ordered AlP0.6Sb0.4 [Imm2]
functional: DFT (LDA)
calculated largest Eg near the Fermi energy: 0.699 eV
calculated gap between the highest occupied and lowest unoccupied levels: 0.699 eV

ordered PtS0.5Se1.5, neutral Se-site vacancy (site 2 of 6) in a sheet, 36-atom simulation cell
functional: DFT (r2SCAN)
calculated largest Eg near the Fermi energy: 0.638 eV
calculated gap between the highest occupied and lowest unoccupied levels: 0.638 eV

Y3Sc4AlN8 (yttrium scandium aluminum nitride) [P2], neutral Al-on-Sc antisite (site 4 of 4), 32-atom simulation cell
functional: hybrid DFT (HSE06)
calculated largest Eg near the Fermi energy: 1.371 eV
calculated gap between the highest occupied and lowest unoccupied levels: 1.371 eV

InGa2As3 [C2221], Mg substituting for In, 1 in 4
functional: r2SCAN+rVV10
calculated largest Eg near the Fermi energy: 0.768 eV
calculated gap between the highest occupied and lowest unoccupied levels: 0.000 eV

AgVF6 [C2/m], neutral V vacancy, 32-atom cell
functional: DD-RSH-CAM
remark: doubtful: the run may have ended in a false, metastable or unconverged electronic or spin state
calculated largest Eg near the Fermi energy: 3.270 eV
calculated gap between the highest occupied and lowest unoccupied levels: 3.270 eV
net magnetic moment of the simulation cell (spin only): 3 μ_B
largest local magnetic moment (spin contribution): 0.840 μ_B

CsHS [I4/m], Bi at the S position, on 1 of 8 sublattice sites
functional: hybrid DFT (HSE06)
remark: doubtful: the k-mesh, or the interpolation on it, may be too coarse
calculated largest Eg near the Fermi energy: 2.219 eV
calculated gap between the highest occupied and lowest unoccupied levels: 0.000 eV

Ca2Ni2OF11 [P1], near configuration
functional: hybrid DFT (HSE06)
remark: doubtful: the cell isn't fully relaxed
calculated largest Eg near the Fermi energy: 2.824 eV
calculated gap between the highest occupied and lowest unoccupied levels: 2.824 eV
net magnetic moment of the simulation cell (spin only): 2 μ_B
largest local magnetic moment (spin contribution): 0.934 μ_B
E(pair) − E(isolated defects): 0.019 eV

chalcopyrite MgSiP2, Rh at the Mg position, on 1 of 16 sublattice sites
functional: DD-r2SCANH
remark: doubtful
calculated largest Eg near the Fermi energy: 0.956 eV
calculated gap between the highest occupied and lowest unoccupied levels: 0.956 eV
lab value: undoped MgSiP2 (chalcopyrite, I-42d): band gap 2.03 eV (298 K, pseudodirect, E perpendicular to c, photoconductivity)

sillimanite (Al2SiO5) [Pnma], vanadium at the Si position, on 1 of 4 sublattice sites
functional: r2SCAN+D3(BJ)-ATM
calculated largest Eg near the Fermi energy: 2.570 eV
calculated gap between the highest occupied and lowest unoccupied levels: 0.798 eV
lab value: undoped Al2SiO5 (Pnma): band gap 9.1 eV (single crystal, XPS valence edge plus core-level electron energy loss onset)

Al5NAs4 [Cm], neutral Al-site vacancy (site 5 of 5), 50-atom simulation cell
functional: mBJ
calculated largest Eg near the Fermi energy: 1.324 eV
calculated gap between the highest occupied and lowest unoccupied levels: 0.000 eV

Ga2S2Te [I41md], Se substituting for Ga, 1 in 12
functional: r2SCAN+rVV10
calculated largest Eg near the Fermi energy: 1.518 eV
calculated gap between the highest occupied and lowest unoccupied levels: 0.198 eV

Fr2GeP2 [Ibam], Nb at the Ge position, dopant: Nb, 25%
functional: HSEsol
calculated largest Eg near the Fermi energy: 0.857 eV
calculated gap between the highest occupied and lowest unoccupied levels: 0.857 eV
net magnetic moment of the simulation cell (spin only): 1 μ_B
largest local magnetic moment (spin contribution): 0.563 μ_B